PBEsol+SOC gives Ba2RuInO6 (space group Fm-3m, #225) ((111)-plane biaxial strain: +1.5%) (remark: not the ground state) a largest spin moment on one atom of 1.865 μB and a largest orbital moment on one atom, in size of 0.044 μB. HISS predicts that TmAgSe2 (space group P-42_1m, #113) has a largest spin moment on one atom of 1.980 μB. AM05+U predicts that CuCrO2 (space group Cmcm, #63) (under 3 GPa) has a largest spin moment on one atom of 2.930 μB. Experiment gives CuCrO2 (R-3m) an ordered moment of 2.8 μB (for Cr, give or take 0.2, the largest moment of an elliptical helix, at 5 K, by neutron diffraction, on a single crystal). r²SCAN+D3(BJ) predicts that RbOsF6 (space group R-3m, #166) has a largest spin moment on one atom of 1.672 μB. HSE12 gives Mn4HgSTe4 (space group R3m) (on the lattice of Mg4HgSTe4) a largest spin moment on one atom of 4.732 μB. LDA gives NiCN2 (space group Cmcm, #63) a largest spin moment on one atom of 0.672 μB. r2SCAN gives CsNdO2 (space group R-3m) (at 4 GPa) a largest spin moment on one atom of 2.906 μB. r2SCAN gives Pb4ZnCuO6 (space group C2/m, #12) a largest spin moment on one atom of 0.546 μB.